DFT results

With DFT-PBEsol, we obtain for Ga2BAl3As6 in P31m an energy of formation of -0.26 eV/atom. Calculations on InGaS2 in Pmn21 with DFT-PBEsol yield an energy of formation of -0.56 eV/atom. With DFT-PBE, we obtain for ordered K0.5Li0.5Ta0.5Nb0.5O3 in #146 (remark: doubtful: it includes the strain energy of another functional's geometry) an energy of formation of -2.56 eV/atom. With optB88-vdW, we obtain for tistarite (titanium(III) oxide) (remark: doubtful: it includes the strain energy of another functional's geometry) an energy of formation of -3.36 eV/atom. Experiment gives Ti2O3 (R-3c) a formation enthalpy of -1520 kJ/mol (α, 298 K). Calculations on lutetium nickel borocarbide in #139 with DFT-PBE (remark: doubtful: it includes the strain energy of another functional's geometry) yield an energy of formation of -0.52 eV/atom. With MACE-MPA-0 (machine-learned potential), we obtain for Ti3GeAs4O2 in P1 (remark: doubtful) an energy of formation of -1.00 eV/atom. With DFT-PBE, we obtain for tetragonal gamma-lithium aluminate (remark: doubtful: it includes the strain energy of another functional's geometry) an energy of formation of -2.72 eV/atom. Experimentally, it has a formation enthalpy of -1190 kJ/mol, or -3.08 eV/atom (298 K, Kubaschewski's thermochemical tables). With DFT-PBE, we obtain for ordered In0.5Ga0.25Al0.25Sb0.75As0.25 in #8 an energy of formation of -0.14 eV/atom. With DFT (LDA), we obtain for Ag2SnTe3 in #44 (remark: doubtful: it includes the strain energy of another functional's geometry) an energy of formation of -0.06 eV/atom. Calculations on BN in P-6m2 with rVV10 yield an energy of formation of -1.34 eV/atom. Experimentally, BN (phase not stated) has a formation enthalpy of -254.4 kJ/mol (298 K). With RPBE, we obtain for yttrium tantalate in #4 (remark: doubtful: it includes the strain energy of another functional's geometry) an energy of formation of -3.08 eV/atom. Experiment gives YTaO4 (M' monoclinic, P2/c) a formation enthalpy of -2067 kJ/mol (powder, 298 K, oxide melt solution calorimetry with literature oxide enthalpies). With LAK, we obtain for ScInGa2O6 in #146 (remark: doubtful: the cell isn't fully relaxed) an energy of formation of -2.53 eV/atom.